| compound | space group | system | measured | theory | remark | computed band gap [eV] |
|---|---|---|---|---|---|---|
| SrPbTeO₆ | P312 | - | - | mBJ | - | 3.22 |
| SnTaS3Se | P3m1 | - | - | rVV10 | - | 0.00 |
| cuprite Cu₂O | - | uniaxial [111] strain of +2.25%, laterally clamped | unstrained Cu2O (Pn-3m): band gap 2.1 eV (direct) | LDA+U | - | 0.89 |
| Nb3CrC4 | Pm-3m | - | - | AM05 | - | 0.00 |
| H₄NF | P6₃mc | - | - | TPSSh | - | 7.46 |
| AgTaW₂Mo₄ | P4/mmm | - | - | hybrid DFT (HSE06) | - | 0.00 |
| LaNbO4 | I41/a | +0.8% biaxial strain in the (001) plane | LaNbO4 (C2/c): optical gap 4.35 eV (from a fit that allows for excitons, at an unstated temperature, by diffuse reflectance, on a powder) | hybrid DFT (HSE06) | - | 5.85 |
| SrMg4O5 | C2/m | - | - | DSH+SOC | - | 6.79 |
| TiCoSi | P-62m | - | - | M11-L | - | 0.00 |
| AuCu₂SbS₄ | I4̄2m | ε_[001] = +2%, uniaxial | - | hybrid DFT (HSE06) | doubtful | 0.54 |
| In₃Al₃Sb₂As₄ | P3m1 | 1 GPa | - | PBEsol+SOC | - | 0.00 |
| pyrite-type SiO₂ | Pa3̄ | 3 GPa | SiO2 (amorphous) at ambient pressure: band gap 8.8 eV (photoconductivity threshold taken as the gap) | AM05 | - | 4.59 |
| TaNbV₃Al | R3m | - | - | HISS | - | 0.00 |
| CaAu₃B | P4mm | - | - | AM05 | - | 0.00 |
| CsGeSbI₆ | P312 | 4 GPa | - | DFT (PBEsol) | - | 1.75 |
| ordered Zr₂Se₀.₅S₀.₅ | P6̄m2 | - | - | SOGGA | - | 0.00 |
| In2AlP3 | P63mc | - | - | TASK | - | 2.17 |
| RbTlCuAuI₄ | C2 | ε_[100] = -1%, uniaxial | - | HSE12s | doubtful: the k-points may have missed a band edge, or a crossing of bands | 3.85 |
| RaAuSeF | P4/nmm | - | - | B1WC | - | 1.11 |
| In₃Al₂N₃P₂ | R3m | at the lattice parameters of Ga₃Al₂N₃P₂ | - | HISS | - | 0.00 |
| Zr2Co2Ag | Immm | -0.75% biaxial strain in the (001) plane | - | TM | - | 0.00 |
| Sc4PAsBi2 | P2/m | - | - | hybrid DFT (HSE06) | - | 0.00 |
| 3R-MoTe2 | R3m | at 6 GPa | MoTe2 (phase not stated) at ambient pressure: band gap 1.0 eV (approximate) | MGGAC | - | 0.60 |
| Y3AlO | Pm-3m | - | - | hybrid DFT (HSE06) | - | 0.00 |